Calculated properties

With HSE06@PBE, we obtain for BN (P-6m2) (uniaxial strain ε = +1.5% along [11-20]) a calculated band gap of 5.62 eV. Measurements on unstrained BN (P-6m2) find an optical gap of 6.04 eV (deep-UV cryogenic micro-photoluminescence of the exciton).

Calculations on AlNaK2F6 (Fm-3m) (ε_biax = +2% in the (111) plane) with PBE+D3(BJ) (remark: doubtful) yield a hole mass (harmonic mean over directions) of 3.885 m_e.